First-principles data

- tetragonal Ag$_2$HgZrTe$_4$ (space group I$\bar{4}$2m): PBEsol minimum optical phonon frequency ω$_{min}$ at the Γ point (imaginary modes negative) 20.44 cm⁻¹
- TlAgNa2Br6 (space group R3): HISS (remark: doubtful) harmonic mean of the directional hole effective masses 1.558 m_e
- trigonal Ga$_6$NP$_4$As (space group P3m1): HSE06 computed E$_g$ 0.26 eV
- tetragonal Ru$_2$Ga$_3$ (space group I4/mmm), uniaxially strained by +0.75% along [100]: HISS computed E$_g$ 0.00 eV
- monoclinic diniobium pentoxide (Nb$_2$O$_5$) (space group C2/m): vdW-DF3-opt2 volume per atom 16.8 Å^3/atom [measured: volume 14.64 Å³/atom (diffraction)]
- tetragonal MnFe$_2$ZnN (space group P4/mmm), +1% (110) biaxial strain: r2SCAN (remark: doubtful: two programs disagree under PBEsol) smallest first-neighbour distance of nitrogen 1.888 angstrom, maximum distance from N to its first-shell neighbors 2.029 angstrom
- tetragonal Li$_2$ScBS$_4$ (space group I$\bar{4}$): PBEsol computed lowest direct bandgap 2.605 eV
- tetragonal PdPtGe (space group P4/nmm): r2SCAN mass density 13.04 g/cm3, mean NN distance 2.442 angstrom, unit-cell parameter a 3.862 angstrom, c-axis lattice parameter 6.392 angstrom, mean distance between the platinum site and the 8 closest atoms 2.637 angstrom
- tetragonal TiTaCu$_2$Ge$_4$ (space group P4mm): PET-OMat-S (machine-learned potential) minimum optical phonon frequency ω$_{min}$ at the Γ point (imaginary modes negative) 90.38 cm⁻¹
- MoP (space group P-6m2): PET-OMAD-S (machine-learned potential) volume per atom 14.1 Å^3/atom [measured: volume 14.35 Å³/atom (diffraction)]
- monoclinic SiSe$_2$F$_5$ (space group C2/m), +1.5% shear, axes [100] and [010]: r2SCAN+SOC density of states N(E) averaged over approximately E$_F$ ± 0.2 eV 0.111 states/eV per atom
- Sc6YGaO12 (space group R-3): SevenNet-l3i5+D3(BJ) (machine-learned potential) elastic stiffness coefficient c$_{44}$ 69.38 GPa, max. Γ phonon freq. (computed cell) 633.9 cm⁻¹, formation energy referenced to the R$\bar{3}$ phases of Sc$_3$YO$_6$ and Sc$_3$GaO$_6$ -18.95 meV per atom, VRH Poisson's ratio 0.325, longitudinal wave velocity of the polycrystalline aggregate 7.932 km/s, v$_t$ (polycrystal) 4.037 km/s
- orthorhombic MgCdSeS (space group Pmm2), -1.5% (001) biaxial strain: HSE06 volume per atom 20.0 Å^3/atom
- zincblende zinc monoselenide (space group F$\bar{4}$3m), +5.4% shear, axes [110] and [001]: PBEsol E(ε) − E(0) 8.079 meV per atom, stress in shear 2.139 GPa
- trigonal NbWHfC$_3$ (space group P3m1): HISS+SOC density of states N(E) averaged over approximately E$_F$ ± 0.2 eV 0.309 states/eV per atom
- orthorhombic La$_4$CuIn$_3$ (space group Pmm2): HSE06 volume per atom 31.3 Å^3/atom
- Cu4O3 (space group I41/amd): PBEsol (remark: doubtful; without LO-TO splitting) top zone-centre optical mode 653 cm⁻¹ [measured: Cu4O3 (I41/amd): highest zone-centre phonon 651 cm⁻¹ (film, micro-Raman)]
- Hf4SiC2As (space group P-6m2), on the lattice of Ti4SiC2As: rev-vdW-DF2 density of states N(E) averaged over approximately E$_F$ ± 0.2 eV 0.306 states/eV per atom
- rhombohedral elemental rhodium (Rh) (space group R$\bar{3}$m): SCAN density of states N(E) averaged over approximately E$_F$ ± 0.2 eV 1.394 states/eV per atom, average electron speed at the Fermi level 4.291 10⁵ m/s
- monoclinic ScClI$_2$ (space group Cm): rVV10 max. Γ phonon freq. (computed cell) 411.2 cm⁻¹
- TiAuIn2 (space group P4/mmm), -1.2% uniaxial strain along [001]: PBEsol+DMFT maximum long-time d-shell magnetic moment in the paramagnetic phase 0.255 Bohr magnetons, highest instantaneous on-site magnetic moment of the d electrons 1.712 Bohr magnetons, quasiparticle mass enhancement 1.231
- tetragonal Cs$_2$NaInBr$_5$Cl (space group I4mm): r2SCAN+D3(BJ) volume per atom 33.2 Å^3/atom
- rhombohedral Ba$_2$AuAs (space group R3m): PBEsol elastic stiffness coefficient c$_{33}$ 43.57 GPa, elastic stiffness coefficient c$_{44}$ 15.69 GPa, VRH Poisson's ratio 0.297, longitudinal wave velocity of the polycrystalline aggregate 2.682 km/s, v$_t$ (polycrystal) 1.440 km/s, θ$_D$ from the mean sound velocity 144.6 K
- rhombohedral Zn$_2$CdTeO$_6$ (space group R3): PBEsol E$_{form}$ -1.26 eV/atom
- orthorhombic Sr$_2$Au$_2$ZnSi$_5$ (space group Amm2): PBEsol (remark: without LO-TO splitting) top zone-centre optical mode 350 cm⁻¹
- orthorhombic CsTlCu$_2$Cl$_4$ (space group I222): r2SCAN+SOC computed E$_g$ 2.47 eV
- GaZn2KSe4 (space group I-4): PBEsol volume per atom 26.3 Å^3/atom
- orthorhombic iron(IV) fluoride (FeF$_4$) (space group Cmmm), uniaxially strained by -0.75% along [100]: MS0 (remark: not the ground state) magnetic moment 0.00 μ_B/atom
- monoclinic As$_2$OSe$_2$ (space group C2/m): rVV10 (remark: without LO-TO splitting) top zone-centre optical mode 580 cm⁻¹
- tetragonal HfPt$_4$ (space group I4/m), same cell size and shape as VPt$_4$: HSEsol computed E$_g$ 0.00 eV
- trigonal Ca$_2$MgTe$_3$ (space group P$\bar{3}$m1): PBEsol θ$_D$ from the mean sound velocity 253.7 K
- cubic RhNiP (space group F$\bar{4}$3m): WC volume per atom 12.9 Å^3/atom